First-principles data

PBE force theorem predicts that VMnRh2 (space group Fm-3m) (transition: Curie) has a Curie-Weiss temperature by the force theorem of 390 K, a magnon bandwidth by the force theorem of 142 meV and a spin-wave stiffness by the force theorem of 255 meV Å².
PBE force theorem gives Fe6NiRh (space group I4/mmm, No. 139) (transition: Curie) a Curie-Weiss temperature by the force theorem of 1743 K, a magnon bandwidth by the force theorem of 612 meV and a spin-wave stiffness by the force theorem of 403 meV Å².
PBE force theorem gives MnCrS2Cl (space group Pnma, No. 62) (transition: Curie) a Curie-Weiss temperature by the force theorem of -398 K.
PBE force theorem predicts that LiFeAs (space group P-62m) (transition: Néel) has a Curie-Weiss temperature by the force theorem of -153 K.
PBE force theorem gives MnCoP (space group Pnma, No. 62) (transition: Curie) a Curie-Weiss temperature by the force theorem of 1077 K, a magnon bandwidth by the force theorem of 263 meV and a spin-wave stiffness by the force theorem of 400 meV Å².
PBE force theorem predicts that Ni3Zn (space group Pm-3m) (transition: Curie) has a Curie-Weiss temperature by the force theorem of 221 K, a magnon bandwidth by the force theorem of 333 meV and a spin-wave stiffness by the force theorem of 594 meV Å².
PBE force theorem predicts that CrVWO6 (space group P42nm) (transition: Néel) has a Curie-Weiss temperature by the force theorem of 32 K, a magnon bandwidth by the force theorem of 92 meV and a magnon speed by the force theorem of 9.3 km/s.
PBE force theorem predicts that NiO (space group P6_3/mmc, No. 194) (transition: Néel) has a Curie-Weiss temperature by the force theorem of -648 K, a magnon bandwidth by the force theorem of 317 meV and a magnon speed by the force theorem of 115.0 km/s. Experiment gives NiO (Fm-3m) a Curie-Weiss temperature of -1310 K and a highest magnon energy of 117 meV (roughly, at 78 K, by inelastic neutron scattering, on a crystal with four domains).